Calculated properties

- Au6In5 (space group #12): HSEsol density of states N(E) averaged over approximately E_F ± 0.4 eV 0.285 states/eV per atom
- YGe3 (space group #63), under biaxial strain of +1% in the (100) plane: HSE12s density of states N(E) averaged over approximately E_F ± 0.2 eV 0.302 states/eV per atom
- MgC2 (space group #136), under biaxial strain of +1.5% in the (110) plane: vdW-DF-C09 directionally averaged hole effective mass (harmonic mean) 1.481 mₑ
- O3-NaCoO2: DFT (PBEsol) lowest Γ-point phonon frequency excluding acoustic modes (imaginary reported as negative) 197.7 cm⁻¹
- orthorhombic CsPbBr3, uniaxially strained by +2% along [001]: DFT (r2SCAN) calculated E_g (direct) 3.421 eV
- Pb2Sn2STe3 (space group #99): hybrid DFT (HSE06) calculated band gap E_g 0.24 eV
- ScCu4Sb2 (space group P42/mnm): DFT (r2SCAN) formation enthalpy -0.21 eV/atom
- Mo2Co3Al (space group P4/mmm): DFT (r2SCAN) calculated density 8.981 g cm⁻³, average nearest-neighbor distance ⟨d_NN⟩ 2.516 Å, lattice parameter a 2.672 Å, cell parameter along the c axis 10.24 Å, d_min(Mo–any atom) 2.599 Å
- In6GaSb7 (space group #146): DFT (PBEsol) Hill shear modulus 21.50 GPa, E_VRH 55.43 GPa, C11 76.62 GPa, C12 29.76 GPa, C13 25.22 GPa, C33 81.34 GPa
- SbTeSe4 (space group #15): HSE06+D3(BJ) calculated band gap E_g 0.00 eV
- Fr3KBrCl3 (space group #38): HSE06+BSE median optical excitation energy 8.364 eV
- AgNi2IO6 (space group #146): PET-OMat-S (machine-learned potential) (remark: not the ground state) Hill shear modulus 37.10 GPa, E_VRH 100.9 GPa, C11 200.5 GPa, C12 107.4 GPa, C13 75.18 GPa, C33 169.1 GPa
- Y4RhTe3 (space group #65): SevenNet-l3i5 (machine-learned potential) (remark: without LO-TO splitting) highest Γ-point phonon frequency 169 cm⁻¹
- Sn2Ge13Si (space group P3m1): DFT (r2SCAN) mean atomic volume 24.1 Å³/atom
- AuCuIn2Se2Te2 (space group #5), constrained to the AgCuIn2Se2Te2 lattice: DFT-LDA calculated band gap E_g 0.00 eV
- C6H3F3 (space group #15), external pressure of 4.5 GPa: HSE06+D3(BJ) lowest Γ-point phonon frequency excluding acoustic modes (imaginary reported as negative) 49.57 cm⁻¹
- AgYS2O8 (space group #12): revTPSS threshold energy for strong absorption (10 per micrometer) 5.919 eV, R(589 nm) 6.898 %, refractive index at 589 nm 1.712, extinction coefficient at 589 nm 0.000, refractive index at 193 nm 2.229, extinction coefficient at 193 nm 0.292
- AgNi2VS4 (space group P-42m), +2% biaxial strain in the (001) plane, other dimensions held: hybrid DFT (HSE06) (remark: doubtful) calculated band gap E_g 1.24 eV
- WTaSiGe3 (space group #5): PET-OMat-S (machine-learned potential) formation enthalpy -0.08 eV/atom
- EuAg2GeSi (space group #107): DFT (PBEsol) calculated density 8.086 g cm⁻³, average nearest-neighbor distance ⟨d_NN⟩ 2.606 Å, lattice parameter a 4.252 Å, cell parameter along the c axis 10.64 Å, average nearest-neighbor distance at the 16-coordinate Eu site 3.318 Å
- Rh5Co (space group P4/mmm), -3% uniaxial strain along [001], other dimensions held: MACE-MPA-0 (machine-learned potential) strain energy 16.03 meV per atom, uniaxial normal stress (compression negative) -12.79 GPa
- InAl5As3Sb3 (space group P3m1): hybrid DFT (HSE06) formation enthalpy -0.38 eV/atom
- ScPt6Cd (space group #123), constrained to the ScPt6Zn lattice: WC density of states N(E) averaged over approximately E_F ± 0.2 eV 0.802 states/eV per atom
- Mn2FeNi2CoAl2 (space group #115): PBEsol+SOC calculated band gap E_g 0.00 eV
- Ba2InBiO6 (space group Fm-3m): PET-OMat-S+D3(BJ) (machine-learned potential) mean atomic volume 15.6 Å³/atom
- HgB2C8N8 (space group P-3m1): DFT-LDA (remark: doubtful) directionally averaged hole effective mass (harmonic mean) 5.114 mₑ
- PtLi7 (space group #225), under biaxial strain of +2% in the (001) plane: hybrid DFT (HSE06) calculated band gap E_g 0.00 eV
- In6GaAs6Sb (space group #160), under biaxial strain of +1.2% in the (0001) plane: DFT (r2SCAN) lattice parameter a 4.375 Å, cell parameter along the c axis 73.83 Å, calculated density 5.414 g cm⁻³, average nearest-neighbor distance ⟨d_NN⟩ 2.642 Å, minimum distance from In to its nearest neighbors 2.633 Å, d_max from In to its first coordination shell 2.759 Å
- UCd2O5 (space group C2/c): hybrid DFT (HSE06) calculated band gap E_g 3.93 eV
- Na2Ta2Se3S (space group #156): hybrid DFT (HSE06) mean atomic volume 19.4 Å³/atom
- BeHgZn3S5 (space group #44): hybrid DFT (HSE06) calculated E_g (direct) 2.578 eV
- C10H12O8 (space group P-1): HSE06+D3 mean atomic volume 9.6 Å³/atom [experimental value: volume = 9.93 Å³/atom (295 K, diffraction)]